[HSE06 hybrid DFT] BaPbF6 (R-3m), neutral F vacancy, 24-atom cell: theoretical maximum gap around the Fermi energy = 2.653 eV, theoretical electronic gap between occupied and empty levels = 1.549 eV, cell spin magnetic moment = 1 μ_B, maximum spin magnetic moment on a single atom = 0.189 μ_B
[DD-r2SCANH] Cs2BeO2 (C2/m): theoretical maximum gap around the Fermi energy = 5.278 eV, theoretical electronic gap between occupied and empty levels = 5.278 eV
[DFT (PBEsol)] Sc3In2AlN6 (#25): theoretical maximum gap around the Fermi energy = 1.237 eV, theoretical electronic gap between occupied and empty levels = 1.237 eV
[rev-vdW-DF2] Sr2InSbO6 (P21/c), Y substituting for Sr, 12.5% Y: theoretical maximum gap around the Fermi energy = 1.958 eV, theoretical electronic gap between occupied and empty levels = 0.000 eV [expt.: Sr2InSbO6 (P21/c): optical gap 4.0 eV (roughly, leaving aside a weak absorption at lower energies, at room temperature, by diffuse reflectance, on a powder)]
[r2SCAN meta-GGA] Rb2SiS3 (#12), cesium-on-rubidium substitution (5-fold site), site fraction 1/12: theoretical maximum gap around the Fermi energy = 3.274 eV, theoretical electronic gap between occupied and empty levels = 3.274 eV
[rSCAN] CaPbSn2O6 (Amm2), Sc substituting for Ca, 25% Sc: theoretical maximum gap around the Fermi energy = 2.244 eV, theoretical electronic gap between occupied and empty levels = 0.000 eV
[SG4] stannite Cu2ZnGeS4 (#121), gold-on-zinc substitution, site fraction 1/5: theoretical maximum gap around the Fermi energy = 0.494 eV, theoretical electronic gap between occupied and empty levels = 0.000 eV [expt.: undoped Cu2ZnGeS4 (stannite, I-42m): band gap 2.25 eV (300 K, direct)]
[HSE06 hybrid DFT] Sc3InAl4N8 (Cm), neutral Sc vacancy (site 1 of 3), 32-atom cell: theoretical maximum gap around the Fermi energy = 2.566 eV, theoretical electronic gap between occupied and empty levels = 0.000 eV
[DD-RSH-CAM] ilmenite ZnSnO3, vanadium-on-zinc substitution, 12.5% V doping: theoretical maximum gap around the Fermi energy = 3.141 eV, theoretical electronic gap between occupied and empty levels = 1.597 eV, cell spin magnetic moment = 3 μ_B, maximum spin magnetic moment on a single atom = 2.705 μ_B [expt.: undoped ZnSnO3 (R-3): band gap 3.7 eV (powder, optical absorption)]
[DD-r2SCANH] CsKSeF6 (#149): theoretical maximum gap around the Fermi energy = 8.594 eV, theoretical electronic gap between occupied and empty levels = 8.594 eV
[DFT (PBEsol)] rock-salt BaO (#225), silicon-on-oxygen substitution, 3.7% Si doping (remark: doubtful): theoretical maximum gap around the Fermi energy = 0.690 eV [expt.: undoped BaO (NaCl structure, Fm-3m): band gap 3.98 eV (2 K, direct, at X)]
[HSE06 hybrid DFT] Ga6N3P2As (#21), silicon-on-phosphorus substitution, site fraction 1/4: theoretical maximum gap around the Fermi energy = 0.381 eV, theoretical electronic gap between occupied and empty levels = 0.217 eV, cell spin magnetic moment = 1 μ_B, maximum spin magnetic moment on a single atom = 0.194 μ_B